Simulation summary

Within r2SCAN+rVV10, WC-type niobium mononitride is found to have a shear modulus of 229 GPa and a Young's modulus of 561 GPa. Measurements on NbN (hexagonal epsilon-NbN, P63/mmc) find a shear modulus of 200.5 GPa (ceramic, 300 K, ultrasonic interferometry). Measurements on NbN (ε, hexagonal, P63/mmc) find a Young's modulus of 480 GPa.

Within r2SCAN+rVV10, InSb3O6 (R-3) is found to have a shear modulus of 29 GPa and a Young's modulus of 76 GPa.

MoTi₄Ge₃ (I4/mcm, #140) was studied in DFT-r2SCAN, where its shear modulus equals 83 GPa and its Young's modulus equals 212 GPa.

SnZrHf₂N (Cmcm, #63) was studied in DFT-r2SCAN, where its shear modulus equals 62 GPa and its Young's modulus equals 165 GPa.

Al₂NiGd (Cmcm, #63) was studied in DFT-r2SCAN, where its shear modulus equals 54 GPa and its Young's modulus equals 135 GPa.

Within r2SCAN+rVV10, LiKSe (P4/nmm, #129) is found to have a shear modulus of 17 GPa and a Young's modulus of 42 GPa.

Within r2SCAN+rVV10, bismuth copper oxytelluride (P4/nmm, #129) is found to have a shear modulus of 27 GPa and a Young's modulus of 73 GPa.

Within DFT-r2SCAN, zincblende gallium antimonide is found to have a shear modulus of 34.8 GPa and a Young's modulus of 85.7 GPa. As measured, it has a shear modulus of 34.2 GPa (isotropic average of measured elastic constants) and a Young's modulus of 76 GPa (cubic, 298 K).

BeTa₄B₃ (Pmm2, #25) was studied in DFT-r2SCAN, where its shear modulus equals 214 GPa and its Young's modulus equals 509 GPa.

Ca2Rh3Si5 (C2/c) was studied in DFT-r2SCAN, where its shear modulus equals 67 GPa and its Young's modulus equals 172 GPa.

Within DFT-r2SCAN, Cu2GaAlS4 (I-4) is found to have a shear modulus of 39 GPa and a Young's modulus of 101 GPa.

Ti₄Sb₃ (I-43d, #220) was studied in DFT-r2SCAN, where its shear modulus equals 62 GPa and its Young's modulus equals 157 GPa.

W₂CuLi₂O₈ (P-1, #2) was studied in r2SCAN+U, where its shear modulus equals 54 GPa and its Young's modulus equals 135 GPa.

Within r2SCAN+rVV10, HfBa₇N₆ (Pbcn, #60) is found to have a shear modulus of 21 GPa and a Young's modulus of 56 GPa.

Pt₅YAs (P4/mmm, #123) was studied in DFT-r2SCAN, where its shear modulus equals 57 GPa and its Young's modulus equals 157 GPa.

V₂PdO₆ (C2/c, #15) was studied in r2SCAN+U, where its shear modulus equals 19 GPa and its Young's modulus equals 51 GPa.

Within DFT-r2SCAN, MoZr₁₅O₃₂ (P1, #1) is found to have a shear modulus of 93 GPa and a Young's modulus of 240 GPa.

GaS₂ (P-1, #2) was studied in r2SCAN+rVV10, where its shear modulus equals 16 GPa and its Young's modulus equals 39 GPa.

GaBa₂GeP (P2₁/m, #11) was studied in DFT-r2SCAN, where its shear modulus equals 13 GPa and its Young's modulus equals 33 GPa.

NiNa₂O₃ (C2/m, #12) was studied in DFT-r2SCAN, where its shear modulus equals 74 GPa and its Young's modulus equals 183 GPa.

NiZr₃N (Cmcm, #63) was studied in DFT-r2SCAN, where its shear modulus equals 85 GPa and its Young's modulus equals 217 GPa.

Mg4HgSe5 (R3m) was studied in r2SCAN+rVV10, where its shear modulus equals 16 GPa and its Young's modulus equals 43 GPa.

Within DFT-r2SCAN, Cu2MgSiSe3S (Pmn21) is found to have a shear modulus of 27 GPa and a Young's modulus of 71 GPa.

Within r2SCAN+rVV10, GaHf₄C₂ (Cmcm, #63) is found to have a shear modulus of 120 GPa and a Young's modulus of 293 GPa.